According to MACE-MPA-0 (machine-learned potential), C substituting for N (next to 3 In and 3 Ti) in Ti2InN3 (space group P-3m1) (1 in 12) has a substitution energy of 1.71 eV.
At the HSE06@PBE level, a tetragonal CsTlClI(110) slab (space group P4mm) (film thickness 3.5 Å) shows an electron affinity of 1.83 eV.
According to LDA, a neutral zirconium monovacancy in trigonal ZrTi2N3 (space group P-3m1) (24-site supercell, all Δμ = 0 relative to the elemental phases) (remark: doubtful: it includes the strain energy of another functional's geometry) has a defect formation energy of 4.00 eV.
According to SevenNet-0+D3(BJ) (machine-learned potential), LaY5Nb2O14 (space group C2/m) has an energy of formation of -3.38 eV/atom.
At the PBE level, a rhombohedral CsSbF6(11-20) slab (space group R-3) (film thickness 7.6 Å) shows a computed band gap of 5.64 eV.
At the PBEsol level, orthorhombic Ni2GaBi (space group Pmc21) shows a bulk modulus of 112 GPa.
According to PBE, a rhombohedral NiCu3(11-20) slab (space group R-3m) (film thickness 7.5 Å) has a work function of 4.16 eV.
According to rev-vdW-DF2, α-GeSe (space group Pnma) has a volume of 23.6 Å³/atom. Experiment gives it a volume of 22.57 Å³/atom (diffraction).
At the PBE level, an orthorhombic Ni3AgZn4(010) slab (space group Cmmm) (film thickness 18.0 Å) (remark: doubtful: it includes the strain energy of another functional's geometry) shows a surface energy of 1.63 J/m2.
According to revPBE+D3(BJ), rhombohedral ordered ZnS0.5Se0.5 (space group R3m) has a computed band gap of 1.48 eV.
According to PBE, F substituting for O (6-fold site) in hexagonal La2O3 (space group P-3m1) (under +1.5% of biaxial strain in the (0001) plane, 1 in 18) has a computed widest gap near the Fermi level of 3.447 eV and a computed gap between filled and empty levels of 0.000 eV. Measurements on undoped La2O3 (P-3m1) find a band gap of 6.0 eV (indirect, approximate).
According to r2SCAN, a lead-for-aluminum substitution in cubic AlP (1 out of 16) (remark: doubtful) has a net spin moment of the cell of 0.972 μB.
According to HSE06@PBE, a 2D slab of hexagonal InS (space group P63/mmc) (1-layer-thick film) has a computed smallest direct gap of 2.717 eV. In the lab, bulk InS (β, orthorhombic) shows a smallest direct gap of 2.58 eV.
According to LDA, BaSrLiReO6 (space group F-43m) has a shear modulus (Hill average) of 63.49 GPa, a Young's modulus (Hill average) of 161.3 GPa, a highest zone-centre vibration of the computed cell of 837.6 cm⁻¹, a Poisson's ratio (Hill average) of 0.271, a longitudinal speed of sound in a polycrystal of 5.356 km/s and a transverse speed of sound in a polycrystal of 3.004 km/s.
At the optB88-vdW level, an orthorhombic MgSiN2(010) slab (space group Pna21) (film thickness 13.0 Å) shows an electron affinity of 2.52 eV.
At the EAM (force field) level, a rhombohedral CuFe(11-20) slab (space group R-3m) (film thickness 8.7 Å) shows a surface energy of 1.70 J/m2.
At the PBE+D3(BJ) level, a neutral sulfur monovacancy in rhombohedral CsLaS2 (space group R-3m) (+2% biaxial epitaxial strain on (0001) (ordered-phase indexing), 28-atom simulation cell, elemental phases as reference) (remark: doubtful: it includes the strain energy of another functional's geometry) shows a defect formation energy of 5.39 eV.
According to PET-OMat-S+D3(BJ) (machine-learned potential), trigonal ordered In0.5Ga0.5Se (space group P-3m1) has a bulk modulus of 30 GPa.
According to r2SCAN, a rhombohedral CsGeCl3(11-20) slab (film thickness 11.6 Å) has a computed band gap of 3.14 eV.
At the PBE level, the (100) surface of IrO2 (space group P42/mnm) (11.4 Å film) shows a work function of 6.17 eV.
At the PBE+D3(BJ) level, a sheet of Sb2Te3 (space group Pnma) (1 layer) shows an energy of formation of 0.05 eV/atom.
At the SevenNet-l3i5+D3(BJ) (machine-learned potential) level, monoclinic WSSe (space group Cm) shows a volume of 18.6 Å³/atom.
According to r2SCAN, a platinum-for-ruthenium substitution (site 2 of 4) in orthorhombic Ta2NbRu9 (space group Cmmm) (11.1% Pt substitution) has a density of states within about 0.4 eV of the Fermi level of 0.935 states/eV per atom.
At the RPBE level, an orthorhombic ordered CdSe0.5S0.5(100) slab (space group Pmn21) (film thickness 4.3 Å) (remark: doubtful: it includes the strain energy of another functional's geometry) shows a surface energy of 0.15 J/m2.
At the HSE06 level, a tantalum-for-titanium substitution in trigonal TiSnS3Se (space group P3m1) (1 out of 4) (remark: doubtful: the step to a band edge, which was taken from another method's bands, may not hold here) shows a computed gap between filled and empty levels of 0.000 eV.
According to HSE06@PBE, a 2D slab of ZrS2 has an electron affinity of 4.81 eV.
According to PET-OMAD-S (machine-learned potential), monoclinic ordered In0.25Ga0.25Al0.5As0.25Sb0.75 (space group Pm) has a longitudinal speed of sound in a polycrystal of 4.082 km/s, a transverse speed of sound in a polycrystal of 2.223 km/s and an elastic Debye temperature of 241.6 K.
According to PBEsol, the (110) surface of CoTi (space group Pm-3m) (4.2 Å film) (remark: doubtful) has a work function of 4.10 eV.
According to PET-MAD-S 1.6 (machine-learned potential), rhombohedral ScVC2 (space group R-3m) has an energy of formation of -0.64 eV/atom.
At the r2SCAN level, the (010) surface of wolframite-type ScTaO4 (space group P2/c) (5.7 Å film) shows an electron affinity of 2.95 eV.
According to PBEsol, a neutral germanium monovacancy in monoclinic CoNi3GeSi3 (space group Pm) (calculated in a cell of 32 atoms) has a density of states within about 0.4 eV of the Fermi level of 0.383 states/eV per atom.
At the PBE level, CoAl6 (space group Immm) shows a lattice constant a of 2.818 Å, a lattice constant b of 3.764 Å, a lattice constant c of 19.67 Å, a density of 3.515 g/cm³, a mean distance to the nearest neighbour of 2.642 Å and a shortest distance between two atoms of 2.489 Å.